Simulation summary

Task: estimate the PBEsol result for Cd₂Hg₃S₂Se₃ [Cm] ((100)-plane biaxial strain: -3.6%).
Answer: V/N 26 Å³/atom

Q: What does r2SCAN give for Ge₃Mo₅ [I4/mcm] (uniaxial strain ε = -0.75% along [001])?
A: The V/N is 15 Å³/atom.

Q: What does r2SCAN give for Sr4PdCu3 [Pmm2]?
A: The V/N is 28 Å³/atom.

Task: estimate the rev-vdW-DF2 result for As₂GeTe₄ [R-3m].
Answer: V/N 28 Å³/atom

Q: What does HSEsol give for CdPtZn₇ [Fmm2]?
A: The V/N is 15 Å³/atom.

Task: estimate the LDA result for Ca₂N₂S [C2/c] (pressurized to 4 GPa).
Answer: V/N 15 Å³/atom

Q: What does PBEsol+D3(BJ) give for Cl₂FSn [I4/mmm] (pressurized to 6 GPa) (remark: doubtful: the cell isn't fully relaxed)?
A: The V/N is 26 Å³/atom.

Task: estimate the r2SCAN result for GaSe [I4/mmm].
Answer: V/N 20 Å³/atom
Measurements on GaSe (P63/mmc) find a volume of 24.24 Å³/atom (diffraction).

Task: estimate the r2SCAN result for CrB-type niobium monoboride ((010)-plane biaxial strain: +1%).
Answer: V/N 12 Å³/atom
In experiments on unstrained NbB (Cmcm), the volume is 11.39 Å³/atom (diffraction).

Task: estimate the r2SCAN result for Ti3Re4Si [Pmmm].
Answer: V/N 15 Å³/atom

Q: What does PET-MAD-S 1.6+D3(BJ) (machine-learned potential) give for Ag₂Cl₆Zr [R-3]?
A: The V/N is 24 Å³/atom.

Task: estimate the MACE-MPA-0 (machine-learned potential) result for Au₆HfPd [C2/m] (C2/m configuration, 83% heteroatomic pairs).
Answer: V/N 18 Å³/atom

Task: estimate the r²SCAN+D3(BJ) result for InSH [Pm] (-2% uniaxial strain along [001]).
Answer: V/N 22 Å³/atom

Task: estimate the revTPSS result for Cs3SbBr6 [Fm-3m].
Answer: V/N 48 Å³/atom

Task: estimate the r2SCAN result for Hf4ZnIn3 [I4/mmm].
Answer: V/N 20 Å³/atom

Task: estimate the PET-OMat-S (machine-learned potential) result for Mg4Be3S6Se [R3m].
Answer: V/N 20 Å³/atom

Task: estimate the PBEsol result for Cu₄In₂SbSn [Pm].
Answer: V/N 18 Å³/atom

Q: What does PET-OMat-S+D3(BJ) (machine-learned potential) give for CHCl3 [P63] (at 3 GPa)?
A: The V/N is 17 Å³/atom.

Q: What does HSE12s give for BaIrO₂ [Cmcm] ((010)-plane biaxial strain: +2%)?
A: The V/N is 17 Å³/atom.

Q: What does PET-OMat-S (machine-learned potential) give for L10 PtFe [P4/mmm] (remark: not the ground state)?
A: The V/N is 13 Å³/atom.
Experiment gives PtFe (P4/mmm) a volume of 13.70 Å³/atom (diffraction).

Task: estimate the PBEsol result for As₃Cd₂PPbSn [P1] ((001)-plane biaxial strain: +1%).
Answer: V/N 28 Å³/atom

Q: What does r2SCAN give for Fe4CoRh [F-43m]?
A: The V/N is 13 Å³/atom.

Task: estimate the PBEsol result for Al₂Mo₃ [P4/mbm].
Answer: V/N 15 Å³/atom

Task: estimate the SevenNet-l3i5 (machine-learned potential) result for pentatungsten trisilicide [I4/mcm] ((110)-plane biaxial strain: +0.8%).
Answer: V/N 15 Å³/atom